{"compound": "ordered Ga0.5Al1.5O3", "space_group": "Cm", "system": "(100) biaxial strain, ε = +2%", "method": "PBE", "volume [Å^3/atom]": 10.2}
{"compound": "Fe3AlSi", "space_group": "Pm-3m", "method": "r2SCAN", "magnetic moment per atom [μB/atom]": 1.17}
{"compound": "hcp Re", "system": "(0001) biaxial strain, ε = +0.75%", "method": "EAM (force field)", "volume [Å^3/atom]": 14.9, "measured": "unstrained Re (P63/mmc): volume = 14.71 Å³/atom (diffraction)"}
{"compound": "EuGe2-type BaSi2", "system": "(0001) biaxial strain, ε = -1.5%", "method": "r2SCAN", "remark": "without LO-TO splitting", "maximum zone-center phonon frequency (no LO-TO splitting) [1/cm]": 428, "measured": "BaSi2 (orthorhombic, Pnma): highest zone-centre phonon = 486 cm⁻¹ (film, Raman microscopy)"}
{"compound": "Nb2Mo2CO3", "space_group": "P3m1", "system": "cell parameters taken from Nb2Mo2CN3", "method": "SCAN", "calculated bandgap energy [eV]": 0.00}
{"compound": "Zn2InGa3O8", "space_group": "R-3m", "system": "on the lattice of Zn2InAl3O8", "method": "r2SCAN", "average nearest-neighbour interatomic distance [Å]": 1.955, "mean Ga-site bond distance (CN = 6) [Å]": 1.970}
{"compound": "CaZnSeTe", "space_group": "R3m", "system": "under 3 GPa", "method": "PET-MAD-S 1.6 (machine-learned potential)", "volume [Å^3/atom]": 23.8}
{"compound": "ordered In0.5Ga0.5As", "space_group": "P3m1", "system": "cell parameters taken from InGaSb2", "method": "r2SCANh", "remark": "doubtful: the k-mesh, or the interpolation on it, may be too coarse", "calculated bandgap energy [eV]": 0.21, "measured": "In0.5Ga0.5As (alloy): band gap = 0.8 eV (polycrystal, 100 K, direct, n = 5e16 to 2.5e18 cm-3, photoconductivity)"}
{"compound": "Mn2FeCo", "space_group": "Immm", "system": "+2.4% (001) biaxial strain, out-of-plane dimension fixed", "method": "PBEsol", "average nearest-neighbour interatomic distance [Å]": 2.430, "shortest Fe–neighbor distance in the first coordination shell [Å]": 2.426, "maximum first-shell Fe–neighbour separation r_max [Å]": 2.456}
{"compound": "ZrTiO4", "space_group": "I-4m2", "system": "+2.4% uniaxial strain along [110]", "method": "LDA", "volume [Å^3/atom]": 12.6}
{"compound": "SrVBi2", "space_group": "I4/mmm", "system": "(001) biaxial strain, ε = -1%", "method": "revPBE", "electronic DOS in a window of about ±0.2 eV centered on the Fermi energy [states/eV per atom]": 0.476, "spin polarization near E_F [%]": 63.38, "maximum site-projected spin moment [μB]": 2.873}
{"compound": "ScInV2O8", "space_group": "P-3m1", "method": "r2SCAN", "magnetic moment per atom [μB/atom]": 0.00}
{"compound": "rock-salt GeSe", "space_group": "Fm-3m", "method": "PBE", "volume [Å^3/atom]": 22.6, "measured": "GeSe (Pnma): volume = 22.57 Å³/atom (diffraction)"}
{"compound": "MgCu2", "space_group": "I4/mmm", "system": "+3% [100] uniaxial strain", "method": "PBE", "remark": "doubtful", "cell parameter along the c axis [Å]": 8.848, "maximum first-shell Cu–neighbour separation r_max [Å]": 3.216}
{"compound": "Ag3Cu3Sn2", "space_group": "Pm", "method": "PET-OMAD-S (machine-learned potential)", "remark": "without LO-TO splitting", "maximum zone-center phonon frequency (no LO-TO splitting) [1/cm]": 193}
{"compound": "HfMo2CN2", "space_group": "P3m1", "method": "PBE", "volume [Å^3/atom]": 10.9}